Computed values

| Formula | Symmetry | Case | Functional | Remark | Result | observed |
|---|---|---|---|---|---|---|
| Mg1 Ni12 Si3 | P4/mmm, No. 123 | - | SevenNet-0 (machine-learned potential) | without LO-TO splitting | highest phonon wavenumber at q = 0 (without LO–TO splitting) 292 cm-1 | - |
| Pd2GaS3 | Cm | - | r2SCAN | - | theoretical band-gap energy 0.0 eV | - |
| C1 O2 | P4$_2$/mnm, No. 136 | pressure: 4 GPa | LDA | - | V/N 10 Å3/atom | C1 O2 (Pa-3) at ambient pressure: volume 14.82 Å³/atom (150 K, diffraction) |
| C$_2$H$_8$N$_2$ | P2$_1$/c, No. 14 | pressure: 3 GPa | r²SCAN+D4 | - | theoretical band-gap energy 5.1 eV | - |
| Ba4 I1 Sb1 Te2 | I4/mmm, No. 139 | - | LDA | - | formation energy from the elements -1.7 eV/atom | - |
| h-BN | P63/mmc | -3.6% uniaxial strain along [1-100] | GFN1-xTB (tight binding) | - | effective mass of electrons 0.71 m₀ | - |
| Cr1 N1 Ru2 Zn1 | P4/mmm, No. 123 | - | GAM | - | formation energy from the elements 0.1 eV/atom | - |
| Fe2Pd2Ni3 | C2/m | - | PBEsol | - | DOS within ~0.2 eV of E$_F$ 0.969 states/eV per atom; spin polarisation of the electronic states near the Fermi level -70.42 %; maximum spin magnetic moment on a single atom 2.816 Bohr magnetons | - |
| Na2Li2ZrS2O2 | C2/m | - | PBEsol | - | theoretical band-gap energy 1.5 eV | - |
| Hf1 P2 Sc1 | P4/mmm, No. 123 | - | PBEsol | without LO-TO splitting | highest phonon wavenumber at q = 0 (without LO–TO splitting) 370 cm-1 | - |
| C3 Ge7 Si2 | P3m1, No. 156 | - | HSE06 | - | theoretical band-gap energy 0.0 eV | - |
| Cd1 Se5 Sn4 | I4/m, No. 87 | biaxial ε$_∥$ = +1.5%, (001) plane | rMS-RPBEl | doubtful: the cells may differ in a second way, such as a distortion that only some of them made, so their differences needn't come from the stated change | E(ε) − E(0) 4.235 meV per atom; ⟨σ$_∥$⟩ (tension positive) 1.718 GPa | - |
| Ba1 Cd1 O2 | P4/nmm, No. 129 | - | LDA | - | effective mass of electrons 0.24 m₀ | - |
| Mg2 N4 Si1 Ti1 | Pmn2$_1$, No. 31 | biaxial ε$_∥$ = +1%, (001) plane | PBEsol | - | theoretical band-gap energy 2.6 eV | - |
| C1 Se2 | P4$_2$/mnm, No. 136 | at 2 GPa, starting from the P42/mnm structure | SOGGA11-X | - | theoretical band-gap energy 4.1 eV | - |
| L12 PtNi$_3$ | Pm$\bar{3}$m, No. 221 | biaxial ε$_∥$ = +2%, (111) plane | LDA | - | V/N 12 Å3/atom | - |
| As1 S1 Sc3 Se1 | Imm2, No. 44 | biaxial ε$_∥$ = -0.5%, (001) plane | SevenNet-0 (machine-learned potential) | - | V/N 20 Å3/atom | - |
| Br4 C6 O6 Ru2 | C2/m, No. 12 | - | rVV10 | - | V/N 19 Å3/atom | - |
| FeRh4AuGa2 | P4/mmm | -1.5% biaxial strain in the (001) plane | PBEsol | - | magnetic moment 0.5 μB per atom | - |
| O5 Pb2 Ti2 | Pmmm, No. 47 | - | MACE-MPA-0 (machine-learned potential) | - | bulk modulus 128 GPa | - |
| naphthalene (C$_{10}$H$_8$) | - | pressure: 1.5 GPa | HSE06+D3 | - | V/N 9 Å3/atom | C10H8 (P21/c) at ambient pressure: volume 10.22 Å³/atom (173 K, diffraction) |
| Sr4PBiS | I4mm | at 1 GPa | PBEsol | - | V/N 33 Å3/atom | - |
| C$_{16}$H$_4$Cl$_4$N$_4$ | P$\bar{1}$, No. 2 | - | evGW0@r²SCAN | - | theoretical band-gap energy 3.3 eV | - |
| Au1 Fe4 Ta1 | F$\bar{4}$3m, No. 216 | - | vdW-DF-C09 | - | DOS within ~0.2 eV of E$_F$ 0.559 states/eV per atom; spin polarisation of the electronic states near the Fermi level -2.35 %; maximum spin magnetic moment on a single atom 1.685 Bohr magnetons | - |
| Ag4Sn | R-3m | - | PET-OMat-S (machine-learned potential) | - | polycrystalline shear modulus in the Voigt-Reuss-Hill approximation 13.11 GPa; E$_{Hill}$ 37.11 GPa; elastic stiffness coefficient c$_{11}$ 94.23 GPa; elastic stiffness coefficient c$_{12}$ 75.63 GPa; elastic stiffness coefficient c$_{13}$ 48.10 GPa; elastic stiffness coefficient c$_{33}$ 128.5 GPa | - |
| Pt3Ag7 | C2/m | +0.75% biaxial strain in the (001) plane | PBEsol | - | DOS within ~0.2 eV of E$_F$ 0.377 states/eV per atom; E(ε) − E(0) 1.058 meV per atom; ⟨σ$_∥$⟩ (tension positive) 1.393 GPa | - |
| Mn1 P2 Pt1 Y1 | I$\bar{4}$m2, No. 119 | - | MACE-MPA-0 (machine-learned potential) | - | polycrystalline shear modulus in the Voigt-Reuss-Hill approximation 57.93 GPa; E$_{Hill}$ 151.3 GPa; elastic stiffness coefficient c$_{11}$ 222.3 GPa; elastic stiffness coefficient c$_{12}$ 97.52 GPa; elastic stiffness coefficient c$_{13}$ 85.94 GPa; elastic stiffness coefficient c$_{33}$ 189.5 GPa | - |
| In3 Ir4 Pb3 | P2/m, No. 10 | - | LDA (VWN) | - | theoretical band-gap energy 0.0 eV | - |
| Cl2 F1 La1 | P6$_3$/mmc, No. 194 | +1.6% biaxial strain in (0001), no Poisson relaxation | vdW-DF-C09 | doubtful: it relaxed to a cell whose proportions differ from the given one's by over 8% | theoretical band-gap energy 3.8 eV | - |
| Bi2 Cl1 I1 Te2 | P3m1, No. 156 | - | r²SCAN+D3(BJ) | - | reciprocal of the direction-averaged inverse hole effective mass 1.086 m₀ | - |
| Ca1 Ir1 Rh3 Sr1 | R3m, No. 160 | biaxial ε$_∥$ = +3%, (11$\bar{2}$0) plane | r2SCAN | - | DOS within ~0.2 eV of E$_F$ 1.027 states/eV per atom; E(ε) − E(0) 20.92 meV per atom; ⟨σ$_∥$⟩ (tension positive) 5.601 GPa | - |
| MgVSe2 | C2/m | - | PBEsol | - | magnetic moment 0.0 μB per atom | - |